DFT results

Li3CoH6 (P21/c); GGA-PBE; mass density: 1.99 g cm⁻³; signed distance to the hull of all other phases (positive above): 3 meV/atom; atomisation energy per atom: 2.66 eV atom⁻¹
BaMn$_{2}$Sn$_{2}$ (I4/mmm); r2SCAN+rVV10; enthalpy of formation: -0.45 eV atom⁻¹
Hf$_{2}$CoCuSn$_{2}$ (P3m1); r²SCAN; shear modulus: 72 GPa; E-modulus: 182 GPa
Pd$_{2}$P$_{2}$O$_{7}$ (C2/m); r²SCAN; enthalpy of formation: -1.61 eV atom⁻¹
NpCm$_{2}$O$_{5}$ (R$\bar{3}$m); r²SCAN; theoretical bandgap energy: 1.14 eV
Li$_{4}$Ir$_{3}$SnC (P3); r²SCAN; theoretical bandgap energy: 0.00 eV
NiMn2Cl6 (P-1); GGA-PBE; volume: 21.1 A^3/atom
ThO (Fm-3m); r²SCAN; mass density: 12.55 g cm⁻³; signed distance to the hull of all other phases (positive above): 336 meV/atom; atomisation energy per atom: 7.20 eV atom⁻¹; DOS(E$_{F}$): 0.39 per eV per atom
RbZn4As3 (P4/mmm); r2SCAN+rVV10; incompressibility: 41 GPa
Ba$_{2}$NiIrO$_{6}$ (C2/m); r2SCAN+U (remark: the magnetic order is undecided); maximum local moment m$_{max}$: 1.65 μB; μ$_{0M}$: 0.00 T; energy of the lowest non-ferromagnetic order relative to the ferromagnetic state: -15 meV per magnetic atom
Pb$_{3}$O$_{4}$ (P$\bar{1}$); r2SCAN+rVV10; volume: 17.6 A^3/atom; vs expt.: Pb3O4 (Pbam): volume = 18.21 Å³/atom (240 K, diffraction)
Li$_{2}$CoSi$_{3}$ (P6$_{3}$/mmc); the RPA on formation and cohesion (on PBEsol's orbitals); cohesive energy E$_{coh}$ from ACFDT-RPA: 3.65 eV atom⁻¹
Cs$_{5}$Cu$_{2}$F$_{8}$ (Immm); GGA-PBE; maximum local moment m$_{max}$: 0.67 μB; μ$_{0M}$: 0.03 T; energy of the lowest non-ferromagnetic order relative to the ferromagnetic state: 0.0 meV per magnetic atom
Zr$_{4}$NiGa (I422); r²SCAN; net magnetic moment μ: 0.00 μ_B/atom
Ni4B3 (C2/c); r²SCAN; volume: 8.3 A^3/atom; vs expt.: volume = 8.52 Å³/atom (diffraction)
Ca$_{2}$LuNi$_{9}$ (R$\bar{3}$m); r²SCAN; maximum local moment m$_{max}$: 0.40 μB; μ$_{0M}$: 0.18 T; Fermi-level spin polarization magnitude: 41 %; energy of the lowest non-ferromagnetic order relative to the ferromagnetic state: 20 meV per magnetic atom
PbLuAgF$_{6}$ (P$\bar{3}$); PBE0; theoretical bandgap energy: 6.10 eV
GdURu$_{6}$C$_{2}$ (Fm$\bar{3}$m); r²SCAN; shear modulus: 119 GPa; E-modulus: 306 GPa
ordered Cs$_{0.5}$Na$_{0.5}$MnAs (P4mm); r2SCAN+rVV10; net magnetic moment μ: 0.00 μ_B/atom
VP2O7 (P21/c), element: Li; r2SCAN+U; average Li binding energy at interstitial sites: 3.07 eV atom⁻¹; V$_{avg}$ for Li intercalation: 3.07 V; volumetric strain ΔV/V$_{0}$ due to filling with Li: 8.1 %; lithium uptake in atoms per formula unit: 1; E$_{hull}$ of the Li-filled phase (that phase excluded from the hull): 100 meV/atom
AlRuO$_{4}$ (I4$_{1}$md); r²SCAN; theoretical minimum direct band gap: 0.13 eV
CoRh$_{2}$GeO$_{6}$ (R3); r2SCAN+U (remark: the magnetic order is undecided); maximum local moment m$_{max}$: 2.56 μB; μ$_{0M}$: 0.34 T; energy of the lowest non-ferromagnetic order relative to the ferromagnetic state: 0.2 meV per magnetic atom
TlLuF$_{6}$ (P2$_{1}$/m); r²SCAN; mass density: 8.48 g cm⁻³; signed distance to the hull of all other phases (positive above): 2 meV/atom; atomisation energy per atom: 4.66 eV atom⁻¹
Li$_{3}$InCl$_{6}$ (Fmmm); r2SCAN+rVV10; volume: 20.5 A^3/atom